First-principles data

In experiments on unstrained Co2Nb (Fd-3m), the volume is 12.95 Å³/atom (diffraction). At the r2SCAN-L level, C15 Co<sub>2</sub>Nb ([111] axis strained uniaxially by +2%) shows a volume of 12.6 Å³ per atom.

According to DFT-HSE06, CN<sub>2</sub>Ta<sub>2</sub>Ti [P-3m1] has a lowest optical phonon at the zone centre (negative if imaginary) of 119.8 cm⁻¹.

According to DFT-HSE06, NNiSnSr [P4/nmm] has a theoretical band gap of 0.00 eV.

According to DFT-HSE06, SrZn<sub>2</sub> [P4/nmm] (in the unit cell of SrAl<sub>2</sub>) has a theoretical band gap of 0.00 eV.

According to DFT-HSE06, Ba<sub>2</sub>Lu<sub>2</sub>O<sub>5</sub> [P4/mmm] ((001)-plane biaxial strain: -3%) has a theoretical smallest direct gap of 3.432 eV.

According to DFT-HSE06, BaCaSeS [P1] has a formation energy of -2.23 eV per atom.

At the DFT-HSE06 level, CsH<sub>2</sub>RbS<sub>2</sub> [Pm] shows a lattice constant a of 4.791 Å, a lattice constant b of 5.297 Å, a lattice constant c of 7.162 Å, a density of 2.647 g/cm³, a mean distance to the nearest neighbour of 1.957 Å and a β of the conventional cell of 100.9 °.

According to DFT-PBEsol, NbSi<sub>2</sub>Ta<sub>2</sub>Zr [Cm] (remark: without LO-TO splitting) has a highest zone-center phonon of 420 cm⁻¹.

According to BEEF-vdW, Co2FePd5 [I4/mmm] has a magnetic moment of 1.09 μB per atom.

According to DFT-PBEsol, B19 IrW ((001) in-plane biaxial strain of +1.6%, no out-of-plane cell relaxation) has a theoretical band gap of 0.00 eV.

At the PBEsol+D3(BJ) level, CdCl<sub>6</sub>Cs<sub>2</sub>Sr [Fm-3m] shows a volume of 30.4 Å³ per atom.

According to DFT-PBEsol, zirconia [P4<sub>2</sub>/nmc] (+4.5% [100]/[001] shear strain) has an energy relative to the unstrained cell of 2.173 meV/atom and a shear stress of 1.320 GPa.

At the DFT-PBEsol level, SrCa2Cd3O6 [C2/m] shows a shear modulus (Hill average) of 57.03 GPa, a Young's modulus (Hill average) of 147.9 GPa, a highest zone-centre vibration of the computed cell of 460.7 cm⁻¹, an energy of mixing from SrCa5O6 and SrCd5O6 in the C2/m structure of -11.54 meV/atom, a Poisson's ratio (Hill average) of 0.297 and a longitudinal speed of sound in a polycrystal of 5.697 km/s.

At the DFT-PBEsol level, Lu<sub>2</sub>N [I4<sub>1</sub>/amd] shows a formation energy of -1.18 eV per atom.

Measurements on ZnO (P63mc) find a highest zone-centre phonon of 552 cm⁻¹ (the silent B1 mode, at 10 K, by inelastic neutron scattering, on a single crystal). At the DFT (LDA) level, wurtzite ZnO [P63mc] (remark: without LO-TO splitting) shows a highest zone-center phonon of 555 cm⁻¹.

In the lab, BaTiO3 (R3m) shows a highest zone-centre phonon of 522 cm⁻¹ (single crystal, Raman scattering). According to DFT-PBEsol, rhombohedral BaTiO3 [R3m] (remark: without LO-TO splitting) has a highest zone-center phonon of 517 cm⁻¹.

In experiments on C2CoN2S2 (C2/m), the ordered moment is 3.018 μB (for Co, 1.5 K, powder neutron diffraction). At the HISS level, C<sub>2</sub>CoN<sub>2</sub>S<sub>2</sub> [C2/m] shows a largest spin moment on one atom of 2.605 μB.

According to DFT-HSE06, FeGeRuZr [F-43m] has an elastic constant C44 of 123.5 GPa, a Poisson's ratio (Hill average) of 0.262, a longitudinal speed of sound in a polycrystal of 6.368 km/s, a transverse speed of sound in a polycrystal of 3.615 km/s and an elastic Debye temperature of 493.4 K.

According to DFT-PBEsol, CoV [Pm-3m] has a density of states within about 0.4 eV of the Fermi level of 1.220 states/eV per atom, a spin polarisation near the Fermi level of 44.48 % and a largest spin moment on one atom of 1.215 μB.

According to DFT-PBEsol, ordered Hf<sub>0.5</sub>Ti<sub>0.5</sub>Ge<sub>2</sub> [Amm2] ((001) in-plane biaxial strain of +2.4%, no out-of-plane cell relaxation) (remark: without LO-TO splitting) has a highest zone-center phonon of 230 cm⁻¹.

At the DFT-PBEsol level, ordered Si<sub>0.5</sub>Ge<sub>0.5</sub> [Amm2] (+3% [100]/[001] shear strain) shows a lowest optical phonon at the zone centre (negative if imaginary) of 64.46 cm⁻¹.

According to r2SCAN+rVV10, MgPtIn [I4mm] has a density of states within about 0.2 eV of the Fermi level of 0.276 states/eV per atom and a mean Fermi velocity of 9.254 10⁵ m/s.

As measured, Co2MnSn (Fm-3m) has a volume of 13.57 Å³/atom (diffraction). According to DFT-HSE06, Heusler Co<sub>2</sub>MnSn (remark: doubtful) has a volume of 15.0 Å³ per atom.

According to DFT-HSE06, spinel zinc gallate ([110] axis strained uniaxially by +3%) has a theoretical smallest direct gap of 4.370 eV, an energy relative to the unstrained cell of 6.695 meV/atom and a uniaxial stress, positive in tension of 6.841 GPa.

According to DFT-HSE06, C<sub>2</sub>TaV<sub>2</sub> [R-3m] has an elastic constant C33 of 480.7 GPa, an elastic constant C44 of 107.4 GPa, a Poisson's ratio (Hill average) of 0.271, a longitudinal speed of sound in a polycrystal of 7.082 km/s, a transverse speed of sound in a polycrystal of 3.968 km/s and an elastic Debye temperature of 593.7 K.

At the DFT-r2SCAN level, AgIK<sub>2</sub>O [P4/mmm] shows a lowest optical phonon at the zone centre (negative if imaginary) of 44.85 cm⁻¹, a mean lattice thermal conductivity at 300 K of 2.125 W/(m K), a lattice thermal conductivity across the c axis at 300 K of 1.340 W/(m K), a lattice thermal conductivity along the c axis at 300 K of 3.695 W/(m K) and a mean lattice thermal conductivity at 300 K with a single isotope of each element of 2.131 W/(m K).

According to DFT-PBEsol, Mg<sub>5</sub>Pd<sub>3</sub>ScZn<sub>3</sub> [Imm2] has a volume of 16.5 Å³ per atom.

According to DFT-PBEsol, MgO<sub>5</sub>TiZr [Cmc2<sub>1</sub>] (remark: doubtful) has a hole mass (harmonic mean over directions) of 1.140 m_e.

According to DFT-PBEsol, MgHfIrAl [F-43m] has a theoretical band gap of 1.03 eV.

According to PET-OMat-S (machine-learned potential), BaSrSn [F-43m] has a lowest optical phonon at the zone centre (negative if imaginary) of 90.30 cm⁻¹.

At the PET-OMAD-S (machine-learned potential) level, VWSb4 [Cm] shows a lowest optical phonon at the zone centre (negative if imaginary) of 97.72 cm⁻¹.

According to DFT-r2SCAN, ScTi2InN [P4/mmm] has a density of states within about 0.4 eV of the Fermi level of 0.820 states/eV per atom.